Calculated properties

1. layered perovskite Sr2TiO4: DFT-r2SCAN strongest Raman line 564 cm-1, strongest Raman line percent of area 69, strongest Raman line efficiency 230 ×10⁻⁹ per cm per sr, total Raman efficiency 340 ×10⁻⁹ per cm per sr, mean electronic permittivity 4.55 [measured: electronic permittivity = 4.5 (powder, infrared reflectivity fit)]
2. BaCaGa4O8 (Imm2): DFT-r2SCAN strongest Raman line 520 cm-1, strongest Raman line percent of area 43, strongest Raman line efficiency 86 ×10⁻⁹ per cm per sr, total Raman efficiency 200 ×10⁻⁹ per cm per sr, mean electronic permittivity 3.32
3. CsSi(P2O7)F (P21): DFT-r2SCAN strongest Raman line 500 cm-1, strongest Raman line percent of area 7, strongest Raman line efficiency 8.3 ×10⁻⁹ per cm per sr, total Raman efficiency 110 ×10⁻⁹ per cm per sr, mean electronic permittivity 2.35
4. orthorhombic perovskite LaYO3: DFT-r2SCAN strongest Raman line 362 cm-1, strongest Raman line percent of area 15, strongest Raman line efficiency 71 ×10⁻⁹ per cm per sr, total Raman efficiency 480 ×10⁻⁹ per cm per sr, mean electronic permittivity 4.25
5. Na2ZnSiO4 (Pc): DFT-r2SCAN strongest Raman line 394 cm-1, strongest Raman line percent of area 34, strongest Raman line efficiency 24 ×10⁻⁹ per cm per sr, total Raman efficiency 71 ×10⁻⁹ per cm per sr, mean electronic permittivity 2.63
6. C5H6BiCl4N (Cc): r2SCAN+rVV10 and r2SCAN strongest Raman line 283 cm-1, strongest Raman line percent of area 16, strongest Raman line efficiency 290 ×10⁻⁹ per cm per sr, total Raman efficiency 1900 ×10⁻⁹ per cm per sr, mean electronic permittivity 3.22
7. RbBiS2 (R-3m): r2SCAN+rVV10 and r2SCAN strongest Raman line 257 cm-1, strongest Raman line percent of area 78, strongest Raman line efficiency 390 ×10⁻⁹ per cm per sr, total Raman efficiency 500 ×10⁻⁹ per cm per sr, mean electronic permittivity 6.88
8. SrMo2O5(SeO3)2 (P-1): r2SCAN+rVV10 and r2SCAN strongest Raman line 969 cm-1, strongest Raman line percent of area 19, strongest Raman line efficiency 510 ×10⁻⁹ per cm per sr, total Raman efficiency 2700 ×10⁻⁹ per cm per sr, mean electronic permittivity 3.84
9. epsilon-InSe (P-6m2): r2SCAN+rVV10 and r2SCAN strongest Raman line 114 cm-1, strongest Raman line percent of area 90, strongest Raman line efficiency 11000 ×10⁻⁹ per cm per sr, total Raman efficiency 12000 ×10⁻⁹ per cm per sr, mean electronic permittivity 7.23 [measured: InSe (phase not stated): electronic permittivity = 6.2 (in the basal plane)]
10. defect chalcopyrite MgGa2Se4: r2SCAN+rVV10 and r2SCAN strongest Raman line 134 cm-1, strongest Raman line percent of area 56, strongest Raman line efficiency 2000 ×10⁻⁹ per cm per sr, total Raman efficiency 3600 ×10⁻⁹ per cm per sr, mean electronic permittivity 5.91
11. BaLa4Si3O13 (P63): DFT-r2SCAN strongest Raman line 381 cm-1, strongest Raman line percent of area 16, strongest Raman line efficiency 48 ×10⁻⁹ per cm per sr, total Raman efficiency 290 ×10⁻⁹ per cm per sr, mean electronic permittivity 3.53
12. ZrS2 (P63mc): r2SCAN+rVV10 and r2SCAN strongest Raman line 322 cm-1, strongest Raman line percent of area 67, strongest Raman line efficiency 2700 ×10⁻⁹ per cm per sr, total Raman efficiency 4000 ×10⁻⁹ per cm per sr, mean electronic permittivity 7.86 [measured: ZrS2 (CdI2 type, P-3m1): electronic permittivity = 9.23 (in the basal plane, 298 K, infrared reflectance)]
13. Mg2InVN4 (Pmn21): DFT-r2SCAN strongest Raman line 808 cm-1, strongest Raman line percent of area 19, strongest Raman line efficiency 230 ×10⁻⁹ per cm per sr, total Raman efficiency 1200 ×10⁻⁹ per cm per sr, mean electronic permittivity 5.81
14. K2Be2Si6O15 (Cmc21): DFT-r2SCAN strongest Raman line 579 cm-1, strongest Raman line percent of area 11, strongest Raman line efficiency 6.4 ×10⁻⁹ per cm per sr, total Raman efficiency 56 ×10⁻⁹ per cm per sr, mean electronic permittivity 2.34
15. Sr2ZnTeO6 (C2/m): DFT-r2SCAN strongest Raman line 737 cm-1, strongest Raman line percent of area 81, strongest Raman line efficiency 830 ×10⁻⁹ per cm per sr, total Raman efficiency 1000 ×10⁻⁹ per cm per sr, mean electronic permittivity 3.92
16. SrB2O4 (Pbcn): DFT-r2SCAN strongest Raman line 1484 cm-1, strongest Raman line percent of area 20, strongest Raman line efficiency 16 ×10⁻⁹ per cm per sr, total Raman efficiency 78 ×10⁻⁹ per cm per sr, mean electronic permittivity 2.64
17. K2Pd3S4 (Fddd): DFT-r2SCAN strongest Raman line 359 cm-1, strongest Raman line percent of area 48, strongest Raman line efficiency 2400 ×10⁻⁹ per cm per sr, total Raman efficiency 4900 ×10⁻⁹ per cm per sr, mean electronic permittivity 6.28
18. AgAlGeSe4 (I-4): r2SCAN+rVV10 and r2SCAN strongest Raman line 179 cm-1, strongest Raman line percent of area 37, strongest Raman line efficiency 3100 ×10⁻⁹ per cm per sr, total Raman efficiency 8300 ×10⁻⁹ per cm per sr, mean electronic permittivity 6.60
19. Te2SO7 (Pmn21): r2SCAN+rVV10 and r2SCAN strongest Raman line 466 cm-1, strongest Raman line percent of area 15, strongest Raman line efficiency 320 ×10⁻⁹ per cm per sr, total Raman efficiency 2200 ×10⁻⁹ per cm per sr, mean electronic permittivity 3.84
20. AlSiP (P3m1): DFT-r2SCAN strongest Raman line 499 cm-1, strongest Raman line percent of area 35, strongest Raman line efficiency 580 ×10⁻⁹ per cm per sr, total Raman efficiency 1600 ×10⁻⁹ per cm per sr, mean electronic permittivity 8.94
21. LiGaS2 (Pna21): DFT-r2SCAN strongest Raman line 278 cm-1, strongest Raman line percent of area 53, strongest Raman line efficiency 400 ×10⁻⁹ per cm per sr, total Raman efficiency 760 ×10⁻⁹ per cm per sr, mean electronic permittivity 4.54
22. Ag2BeSnSe4 (I-4): r2SCAN+rVV10 and r2SCAN strongest Raman line 199 cm-1, strongest Raman line percent of area 34, strongest Raman line efficiency 15000 ×10⁻⁹ per cm per sr, total Raman efficiency 45000 ×10⁻⁹ per cm per sr, mean electronic permittivity 8.28
23. YScGe2O7 (C2): DFT-r2SCAN strongest Raman line 829 cm-1, strongest Raman line percent of area 18, strongest Raman line efficiency 54 ×10⁻⁹ per cm per sr, total Raman efficiency 310 ×10⁻⁹ per cm per sr, mean electronic permittivity 3.47
24. BiInSn2S5 (Cmc21): r2SCAN+rVV10 and r2SCAN strongest Raman line 204 cm-1, strongest Raman line percent of area 13, strongest Raman line efficiency 6600 ×10⁻⁹ per cm per sr, total Raman efficiency 52000 ×10⁻⁹ per cm per sr, mean electronic permittivity 10.86